Simulation summary

Compound  Space group  Case  Functional  Remark  Result  experiment
monoclinic PbSbSe2I  C2/m  -  B3PW91  -  calculated E_gap 1.73 eV  -
cubic GaMo  Pm-3m  -  r²SCAN  -  atomic volume 14.9 Å3/atom  -
hexagonal Pt3V  P63/mmc  FM spin arrangement  r²SCAN  -  lattice parameter along the a axis 5.504 Å; c-axis length 4.489 Å; theoretical density 17.94 g/cm3; average nearest-neighbor distance 2.716 Å  -
rhombohedral ordered Cs0.75K0.25F  R3m  -  EV93  -  m_e* 0.50 m_e  -
RbRuF6  R-3m  -  PET-OMat-S (machine-learned potential)  -  second-order elastic constant C44 2.73 GPa; Poisson's ratio from the Hill-averaged bulk and shear moduli 0.348; polycrystalline P-wave velocity 2.417 km s⁻¹; polycrystalline transverse sound velocity 1.165 km s⁻¹; elastic-constant Debye temperature T_D 150.1 K  -
orthorhombic hafnium trisulfide  Cmcm  -  N12-SX  -  calculated minimum direct band gap 1.855 eV  HfS3 (monoclinic ZrSe3-type, P21/m): smallest direct gap 2.3 eV (nanostructure, UV-vis-NIR absorption)
cubic manganese hexafluorotitanate  Fm-3m  -  PBEsol  -  minimum optical phonon frequency ω_min at the Γ point (imaginary modes negative) -50.26 cm⁻¹  -
tetragonal La2P  I4/mmm  -  PBEsol  -  electronic DOS in a window of about ±0.2 eV centered on the Fermi energy 1.255 states/eV per atom  -
monoclinic PbBePSb  Cc  -  HSE06  -  bulk modulus K 59 GPa  -
beta-antimony(III) oxide  -  -  rev-vdW-DF2  -  lattice parameter along the a axis 4.911 Å; unit-cell parameter b 12.39 Å; c-axis length 5.425 Å; theoretical density 5.864 g/cm3; average nearest-neighbor distance 2.030 Å; minimum Sb–neighbor distance d_min 2.020 Å  a = 4.891, b = 12.43, c = 5.406 Å (beta, orthorhombic valentinite, 20 K, powder neutron diffraction, on the paper's own axes), density 5.79 g/cm³ (valentinite)
tetragonal CClN  I4mm  -  TASK  doubtful  directional harmonic mean hole mass ⟨1/m_h*⟩⁻¹ 1.791 m_e  -
hexagonal AgSrAs  P-6m2  -  TM  -  atomic volume 24.7 Å3/atom  AgSrAs (P63/mmc): volume 24.55 Å³/atom (diffraction)
orthorhombic In6PAs5  C222  (100) plane strained biaxially by +3%, remaining dimensions unchanged  PBEsol  -  calculated E_gap 0.00 eV  -
trigonal ordered In0.5Al0.5P  P3m1  -  PBEsol  -  lattice parameter along the a axis 4.001 Å; c-axis length 13.17 Å; theoretical density 3.706 g/cm3; average nearest-neighbor distance 2.425 Å  -
C14 Laves phase Cr2Ti  -  -1.5% equibiaxial strain in (10-10)  PBEsol  -  atomic volume 12.8 Å3/atom  unstrained Cr2Ti (P63/mmc): volume 14.05 Å³/atom (diffraction)
tetragonal MoNb7  P4/mmm  -1.5% equibiaxial strain in (110)  HSE06  -  atomic volume 17.4 Å3/atom  -